Crystal  Space group  Case  Method  Remark  Result  experiment
CsRbInGaO4  I-4  -  DFT-LDA  -  direction-averaged hole mass mh (harmonic mean) 1.955 m_e; highest zone-center phonon frequency of the computed cell 728.0 cm-1; mixing energy relative to CsRbGa2O4 and CsRbIn2O4 in the I-4 structure 6.211 meV/atom  -
KRbLaYS4  P2/m  -  DFT-LDA  -  E_f -2.01 eV atom⁻¹  -
HfMoNi2Ge4  P4mm  -  r2SCAN meta-GGA  -  average volume per atom 14.9 A^3/atom  -
SnF4  I-43m  -  rVV10  without LO-TO splitting  ω_max(Γ) 570 cm-1  -
CdI2-type SiS2  P-3m1  -  r2SCAN+D3(BJ)  without LO-TO splitting  ω_max(Γ) 579 cm-1  SiS2 (bulk chain structure of edge-sharing tetrahedra, Ibam): highest zone-centre phonon 630 cm⁻¹ (Raman)
Ca2RhSi  Amm2  -  PET-OMAD-S (machine-learned potential)  without LO-TO splitting  ω_max(Γ) 376 cm-1  -
CdHg4STe4  Imm2  -  DFT (PBEsol)  -  lowest zone-center optical phonon frequency (negative if imaginary) 14.78 cm-1; directionally averaged lattice thermal conductivity κL at 300 K 0.827 W/m·K; orientation-averaged phonon thermal conductivity at 300 K for isotopically pure material 0.830 W/m·K  -
SrCaPb2TeSeS2  Pm  -  HSE06 hybrid DFT  -  average volume per atom 29.2 A^3/atom  -
YScO3  R3c  -  r2SCAN meta-GGA  -  average volume per atom 12.9 A^3/atom  -
RbNaZnS2  C2/c  -  DSH  -  theoretical smallest direct gap 4.543 eV  -
Au2SnTe3  Cmc21  -  SCAN+rVV10  doubtful: the cells may differ in a second way, such as a distortion that only some of them made, so their differences needn't come from the stated change  E_f -0.08 eV atom⁻¹  -
MnP-type NiSi  -  -1% uniaxial strain along [100]  r2SCAN+rVV10  -  N(E) within ~0.2 eV of EF 0.228 states/eV per atom; ΔE vs. the undeformed cell 0.750 meV/atom; uniaxial tensile stress (negative in compression) -1.971 GPa  -
NbW  Cmmm  -  r2SCAN meta-GGA  -  average volume per atom 16.8 A^3/atom  -
BaPbF6  R-3  -  WC  -  theoretical band gap 3.38 eV  -
hexagonal Mn3Ge  -  -1.2% biaxial strain in the (11-20) plane  PBEsol+DMFT  -  maximum long-time d-shell magnetic moment in the paramagnetic phase 2.998 μB; highest instantaneous on-site magnetic moment of the d electrons 3.311 μB  -
Ti2NbTe2  I4/mmm  -  rVV10  -  average volume per atom 22.7 A^3/atom  -